Computed values

Hf2TaC3 in I4/mmm was studied in PET-MAD-S 1.6 (machine-learned potential), where its atomic volume equals 12 Å³ per atom. α-Si3N4 (uniaxial strain ∥ [11-20]: -0.8%) was studied in GFN1-xTB (tight binding), where its atomic volume equals 11 Å³ per atom. In the lab, unstrained Si3N4 (P31c) shows a volume of 10.49 Å³/atom (diffraction). Within MACE-MPA-0 (machine-learned potential), PbSn in I-4m2, #119 is found to have a formation energy of 0.1 eV per atom. AgLi2F3 in Immm, #71 (pressurized to 4.5 GPa) was studied in PBE+D3(BJ), where its conduction-band effective mass equals 0.70 m₀.